First-principles data

Al4ZrHfO10 (Amm2) by r²SCAN -> cell volume per atom 11.1 Å³ per atom
W<sub>2</sub>Nb<sub>3</sub>C<sub>5</sub> (R-3m) by PET-OMAD-S (machine-learned potential) -> cell volume per atom 10.7 Å³ per atom
ZnSnO<sub>3</sub> (R32) by r²SCAN -> bulk modulus B 179 GPa
TlNbF<sub>8</sub> (Amm2) by GW (G0W0 from HSE06) -> theoretical E<sub>g</sub> 4.67 eV
monoclinic Sn3SSeTe (C2, No. 5), C2 order with 71% unlike pairs by r²SCAN -> ΔH<sub>f</sub> -0.34 eV/atom
AmAs (R-3m) by r²SCAN (remark: not the ground state) -> total magnetic moment per atom 0.00 μB/atom
CdZn<sub>5</sub>S<sub>4</sub>Te<sub>2</sub> (R3) by GGA-PBEsol -> elastic Debye temperature θ<sub>D</sub> 271.3 K
AlNF (C2/m), constrained to the InNF lattice by TASK -> theoretical smallest direct gap 1.514 eV
rhombohedral HoOF by HSE06 -> maximum local spin moment 3.956 Bohr magnetons
Mo<sub>2</sub>CrMn<sub>3</sub> (R-3m) by PET-OMat-S (machine-learned potential) -> ΔH<sub>f</sub> -0.06 eV/atom
MnNi12Ag3 (P4/mmm) by PET-OMat-S (machine-learned potential) (remark: without LO-TO splitting) -> maximum zone-center phonon frequency (no LO-TO splitting) 271 1/cm
Sm<sub>2</sub>ZnSi (P4/mmm) by HSE06 (remark: doubtful) -> average DOS within approximately ±0.2 eV of the Fermi level 0.770 states/eV per atom
PrPtPdMg (P6<sub>3</sub>mc) by PET-OMat-S (machine-learned potential) -> arithmetic mean of the Voigt and Reuss shear moduli 33.62 GPa, Young's modulus E in the Hill approximation 89.33 GPa, elastic tensor component C<sub>11</sub> 134.2 GPa, elastic tensor component C<sub>12</sub> 68.46 GPa, elastic tensor component C<sub>13</sub> 64.60 GPa, elastic tensor component C<sub>33</sub> 119.7 GPa
Sc<sub>6</sub>N (P-31m) by MACE-MPA-0 (machine-learned potential) -> cell volume per atom 21.1 Å³ per atom
AsSe<sub>2</sub> (C2) by GLLB-SC -> conduction-band effective mass 1.01 mₑ
Fe<sub>2</sub>Mn<sub>3</sub>Pt (P-3m1), (0001) biaxial strain, ε = -2.4% by GGA-PBEsol -> cell volume per atom 11.7 Å³ per atom
YSb<sub>2</sub> (P4/nmm) by AM05 -> average DOS within approximately ±0.4 eV of the Fermi level 0.558 states/eV per atom
monoclinic Ta4ReSe10 (Cm) by rVV10 -> ΔH<sub>f</sub> -0.66 eV/atom
TaMoCo<sub>5</sub>Ni (P4/mmm) by r2SCAN+rVV10 (remark: doubtful: it includes the strain energy of another functional's geometry) -> ΔH<sub>f</sub> -0.01 eV/atom
Ba2LuScAu2Te6 (C2/m) by GGA-PBEsol -> ΔH<sub>f</sub> -1.16 eV/atom
CaSc<sub>2</sub>Te<sub>4</sub> (I422) by GGA-PBEsol -> cell volume per atom 32.1 Å³ per atom
Be<sub>3</sub>Hg<sub>2</sub>Zn<sub>3</sub>S<sub>8</sub> (P3m1) by r²SCAN -> cell volume per atom 19.0 Å³ per atom
YFeO<sub>3</sub> (P4mm) by GGA-PBEsol (remark: not the ground state) -> ΔH<sub>f</sub> -2.29 eV/atom
Sc6SnGeS4 (C2/m), +2% uniaxial strain along [010] by r²SCAN -> maximum distance from Ge to its first-shell neighbors 2.748 angstrom, mean strain normal to the load axis -0.606 %
Ba4CaO5 (I4/m) by LDA (remark: doubtful: it includes the strain energy of another functional's geometry) -> ΔH<sub>f</sub> -2.82 eV/atom
MnGa2SbO8 (Cmmm), at 20 GPa by HSEsol -> maximum local spin moment 2.469 Bohr magnetons
Ag<sub>3</sub>Zn (Fm-3m), constrained to the Li<sub>3</sub>Zn lattice by PET-OMAD-S (machine-learned potential) -> elastic tensor component C<sub>11</sub> 109.5 GPa, elastic tensor component C<sub>12</sub> 116.8 GPa, elastic tensor component C<sub>44</sub> 50.74 GPa
Cd<sub>7</sub>BeS<sub>6</sub>Se<sub>2</sub> (P3m1), (11-20) biaxial strain, ε = +1% by GGA-PBEsol -> cell volume per atom 24.3 Å³ per atom
HgTe (F-43m) by MACE-MPA-0 (machine-learned potential) -> bulk modulus B 38 GPa [lab value: bulk modulus 42.3 GPa]
C<sub>2</sub>N<sub>2</sub>Se (Cmce) by HSE06+BSE -> binding energy E<sub>b</sub> of the lowest-energy direct exciton 2.066 eV, refractive index at 589 nm including excitonic effects 1.851
TiTaIrNi5 (Pmm2), -1.5% biaxial strain in the (010) plane, other dimensions held by r²SCAN (remark: doubtful) -> energy relative to the unstrained structure 9.918 meV/atom
ZrTaCSn (P3m1), P3m1 configuration, 33% heteroatomic pairs by GGA-PBEsol (remark: doubtful) -> relative energy E<sub>rel</sub> (reference: P-3m1 ordering) -1.131 meV/atom